compound; symmetry; system; theory; remark; result; expt.
Ga2Mg; R-3m, rhombohedral; -; r2SCAN; -; "bulk resistivity × MFP, basal plane 8.280 10⁻¹⁶ Ω m²; ρ_0 × λ (∥ c) 13.06 10⁻¹⁶ Ω m²"; -
layered perovskite F4MnRb2; -; -; r2SCAN+SOC; not the ground state; magnetic moment 0.71 Bohr magnetons per atom; -
GaNbO4; F-43m, cubic; -; PBEsol; -; volume 25.0 Å^3/atom; GaNbO4 (C2): volume = 12.59 Å³/atom (diffraction)
BaCoRhSb2; I-4m2, tetragonal; -; PBEsol; -; magnetic moment 0.30 Bohr magnetons per atom; -
Al3MgZn2; P2/m, monoclinic; -; HSE06; -; calculated energy band gap 0.00 eV; -
BeZnO2; I-42d; +1.5% biaxial strain in the (100) plane; DD-RSH-CAM; -; calculated smallest direct gap 6.194 eV; -
Ir3Pt; Cmmm, orthorhombic; -; PBEsol; -; "electron-phonon mass enhancement parameter λ 0.460; conduction-electron mean free path at 300 K 5.995 nm"; -
N2TiZn2Zr3; Pm, monoclinic; -; r2SCAN; -; formation energy -1.09 eV per atom; -
Sc3AgGa2; P4/mmm; -; r2SCAN; without LO-TO splitting; highest optical phonon frequency at Γ 228 cm^-1; -
Al2Cd3Si2Sr2Zn; C2, monoclinic; -; HSE06; -; formation energy -0.27 eV per atom; -
Ca2GaZn; Fm-3m, cubic; -; PBEsol+D3; -; "density of states N(E) averaged over approximately E_F ± 0.2 eV 0.552 states/eV per atom; average band velocity magnitude at E_F 6.755 10⁵ m/s"; -
Hf2S2Te4Zr; C2/m, monoclinic; -; r2SCAN; doubtful: it includes the strain energy of another functional's geometry; formation energy -1.28 eV per atom; -